Calculated properties

| Crystal | Symmetry | Case | Theory | Remark | Result | lab value |
|---|---|---|---|---|---|---|
| MnZn₃Fe₈O₁₆ | P4̄m2, #115 | - | PBE+U | - | lattice parameter a 6.054 angstrom; c-axis lattice parameter 8.567 angstrom | - |
| WMoN2 | P3m1 | +1.5% uniaxial strain along [0001] | r2SCAN | - | volume 11.7 Å³ per atom | - |
| gallium antimonide-I | - | (001) plane strained biaxially by +1% | SevenNet-l3i5 (machine-learned potential) | without LO-TO splitting | highest optical phonon frequency at Γ 173 cm-1 | unstrained GaSb (zinc blende, F-43m): highest zone-centre phonon = 225.6 cm⁻¹ (Raman scattering) |
| Sc₅Al₂As₇ | C2/m, #12 | - | SevenNet-l3i5 (machine-learned potential) | - | Hill-averaged shear modulus G_H 33.43 GPa; Hill-averaged Young's modulus 88.34 GPa; ν_H 0.321; polycrystalline longitudinal sound velocity 5.183 km/s; transverse wave speed c_T in a polycrystalline solid 2.659 km/s; θ_D from elastic constants 325.8 K | - |
| ordered Ta₀.₅Nb₀.₅C | P6̄, #174 | (0001) plane strained biaxially by +0.8% | PET-OMat-S (machine-learned potential) | - | volume 12.4 Å³ per atom | - |
| Co₄NiIrCu₂ | P2/m, #10 | - | r2SCAN | - | volume 11.6 Å³ per atom | - |
| Zn3S2Se | C222 | +2.4% uniaxial strain along [010], other dimensions held | Stillinger-Weber (force field) | doubtful: it relaxed to a cell whose proportions differ from the given one's by over 8% | total energy per atom referenced to zero strain 2.617 meV/atom; axial stress under uniaxial loading (tensile positive) 1.651 GPa | - |
| GeSe (germanium selenide) | - | free-standing 2D crystal | PBEsol | - | formation energy -0.17 eV atom⁻¹ | - |
| ordered Sn₀.₅Ge₀.₅SSe | Pm, #6 | - | PBE+D3(BJ) | - | bulk modulus 37 GPa | - |
| TiSi₃C₄ | P3m1, #156 | - | HSEsol | - | calculated E_g^dir 1.815 eV | - |
| KSbSe2 | P2/c | +4.5% uniaxial strain along [001] | PBE | - | volume 35.3 Å³ per atom | unstrained KSbSe2 (P-1): volume = 30.48 Å³/atom (diffraction) |
| MoReSe₄ | P6̄m2, #187 | - | r2SCAN+rVV10 | - | N(E) within ~0.2 eV of E_F 0.599 states/eV per atom | - |
| CoZnO₂ | P3m1, #156 | - | PBE | not the ground state | average Fermi velocity 0.996 10⁵ m/s; maximum local spin moment 2.384 Bohr magnetons | - |
| Rb₂MnF₄ (rubidium tetrafluoromanganate(II)) | I4/mmm, #139 | (001) plane strained biaxially by +0.75% | PBEsol | - | volume 17.6 Å³ per atom | - |
| body-centered cubic aluminum | - | - | PBE | - | N(E) within ~0.2 eV of E_F 0.425 states/eV per atom; average Fermi velocity 16.50 10⁵ m/s; energy with respect to the hexagonal close-packed structure 65.08 meV/atom | - |
| Au₅Ag₃Sn₈ | P3̄m1, #164 | - | PW91 | - | N(E) within ~0.4 eV of E_F 0.355 states/eV per atom | - |
| TaCu2Al | P4mm | - | PBE | - | N(E) within ~0.2 eV of E_F 0.374 states/eV per atom; average Fermi velocity 5.700 10⁵ m/s; Hill-averaged shear modulus G_H 65.03 GPa; Hill-averaged Young's modulus 170.4 GPa; C11 241.5 GPa; C12 95.37 GPa | - |
| Ge5SiN8 | R-3m | +3% biaxial strain in the (0001) plane, other dimensions held | PBE+D3(BJ) | - | calculated E_g^dir 1.651 eV | - |
| ordered Cd₀.₂₅Zn₀.₇₅Te | Pm, #6 | - | PBE0@PBE | - | calculated E_g^dir 2.672 eV | - |
| ordered Hf₀.₅Zr₀.₅Nb₂N₃ | C2/m, #12 | - | PW91 | - | N(E) within ~0.4 eV of E_F 0.347 states/eV per atom | - |
| LaYPt₄Ga₄ | P4mm, #99 | - | r2SCAN | doubtful | DOS(E_F) 0.577 states/eV per atom | - |
| L12 LuAl₃ | - | - | MACE-MPA-0 (machine-learned potential) | - | lowest optical-branch frequency at the BZ center (negative for an imaginary mode) 168.5 cm-1 | - |
| Cu2CdHfO4 | C2/m | - | PBE | doubtful | directionally averaged hole effective mass (harmonic mean) 2.888 m_e | - |
| 3C-SiC | F-43m | - | PET-OMat-S (machine-learned potential) | - | E − E(P3m1) -4.09 meV/atom | - |